## tetragonal KBr·2H2O in I-42d
DD-r²SCANH with spin-orbit coupling results
calculated bandgap: 7.78 eV

## CsCdBS3 in Aem2
HSE06 results
calculated bandgap: 3.24 eV

## orthorhombic Ba1 Hf1 Se3 in Pnma
HSE06 results
calculated bandgap: 1.06 eV

## orthorhombic Cs2 S4 Ta1 Tl1 in Aem2
HSE06 results
calculated bandgap: 3.51 eV

## trigonal Br6 Mg2 Zr1 in P3m1
evGW0 results
calculated bandgap: 1.76 eV

## monoclinic Ba1 La1 Mg1 O6 Ru1 in Pc
r2SCAN results
calculated bandgap: 1.42 eV

## hexagonal Ge2 Pd3 Sr1 in P6/mmm
r2SCAN results
calculated bandgap: 0.00 eV

## triclinic B4 C2 O12 Y2 in P-1
HSE06 results
calculated bandgap: 5.05 eV

## trigonal Br3 I4 Nb3 Te1 in P3m1
HSE06 results
calculated bandgap: 1.46 eV

## AgHgOBr in P21/c
HSE06 results
calculated bandgap: 1.78 eV

## CsBF4 in I41/amd
r²SCAN+rVV10 results
calculated bandgap: 8.26 eV

## rhombohedral Ba2 Bi1 Nb1 O6 in R-3
HSE06 results
calculated bandgap: 3.16 eV
experiment: Ba2 Bi1 Nb1 O6 (double perovskite, R-3): band gap = 2.8 eV (film, 300 K, UV-vis-NIR absorption)

## monoclinic dimercury dichloride (HgCl) in P2_1/c
HSE06 results
calculated bandgap: 3.59 eV
experiment: HgCl (I4/mmm): band gap = 3.5 eV

## Lu2CuPS2 in R3m
an optimally tuned hybrid with spin-orbit coupling results
calculated bandgap: 1.08 eV

## tetragonal Cu1 Pt2 Zn1 in I4/mmm
r2SCAN results
calculated bandgap: 0.00 eV

## monoclinic Cl1 F1 Pt1 in P2_1
HSE06 results
calculated bandgap: 2.60 eV

## Lu4P2S3 in Cm
r2SCAN results
calculated bandgap: 0.57 eV

## tetragonal iron monoaluminide (FeAl) in I4/mmm
r2SCAN results
calculated bandgap: 0.00 eV
experiment: FeAl (Pm-3m): band gap = 0 eV (metallic, no gap)

## tetragonal Cr3 N1 Re1 in P4/mmm
r2SCAN results
calculated bandgap: 0.00 eV

## CsSc(SH)4 in I-4
QSGW results
calculated bandgap: 6.58 eV

## hexagonal barium difluoride (BaF2) in P6_3/mmc
DD-r²SCANH with spin-orbit coupling results
calculated bandgap: 10.64 eV
experiment: BaF2 (Fm-3m): band gap = 10.6 eV

## hexagonal Rb1 S1 Tl1 in P6_3/mmc
HSE06 results
calculated bandgap: 2.25 eV

## RbBrO3 in R3m
r2SCAN results
calculated bandgap: 4.39 eV

## NaMn2O4 in Imma
r²SCAN+U results
calculated bandgap: 0.74 eV

## NiAs-type PtSn in P63/mmc
rev-vdW-DF2 results
calculated bandgap: 0.00 eV
experiment: band gap = 0 eV (B8_1, a metal, no gap)

## monoclinic Fe1 Ge2 I6 in C2/m
HSE06 results
calculated bandgap: 1.44 eV

## hexagonal Ca1 Cu1 Sr1 in P-62m
r2SCAN results
calculated bandgap: 0.00 eV

## tetragonal CsAuCl3 perovskite in I4/mmm
DD-r²SCANH with spin-orbit coupling results
calculated bandgap: 0.93 eV

## rhombohedral B2 C8 Hf4 Nb5 in R-3m
r2SCAN results
calculated bandgap: 0.00 eV

## Zr6SiSb2 in P-62m
r2SCAN results
calculated bandgap: 0.00 eV

## orthorhombic Gd1 Na2 O4 in Pmmm
r2SCAN results
calculated bandgap: 0.00 eV

## Pb2IClF2 in P4mm
r²SCANh results
calculated bandgap: 3.43 eV